Comparing methods with experiment: lattice constant a

Hf2Pt (Fd-3m). Experiment gives 12.461 Å (Ti2Ni type). Calculations give 12.45 Å with DFT-r2SCAN.

Ba2YRuO6 (Fm-3m). Experiment gives 8.339 Å (diffraction), 8.336 Å (297.5 K, neutron powder diffraction), 8.333 Å (295 K, synchrotron X-ray powder diffraction) and 8.324 Å (2.8 K, neutron powder diffraction). Calculations give 8.312 Å with DFT-PBEsol.

Cs3MgH5 (I4/mcm). Measurements give 8.402 Å (diffraction). Calculations give 8.152 Å with DFT-PBEsol.

Rb2OsBr6 (Fm-3m). Experiment gives 10.427 Å (single crystal, 250 K, single-crystal X-ray diffraction), 10.39 Å and 10.352 Å (single crystal, 80 K, single-crystal X-ray diffraction). Calculations give 10.33 Å with DFT-PBEsol.

GaN5O14 (I-4). Experiment gives 9.277 Å (single crystal, 298 K, single-crystal X-ray diffraction). Calculations give 9.183 Å with r2SCAN+D3(BJ).

SrPdAs (P63/mmc). Experiment gives 4.242 Å (295 K, powder XRD). Calculations give 4.245 Å with DFT-PBEsol and 4.28 Å with DFT-r2SCAN.

DyCuSi (P63/mmc). Measurements give 4.146 Å (diffraction). Calculations give 4.085 Å with DFT-PBEsol.

double perovskite Ba2ErNbO6. Experiment gives 8.427 Å (cubic double perovskite). Calculations give 8.385 Å with DFT-PBEsol.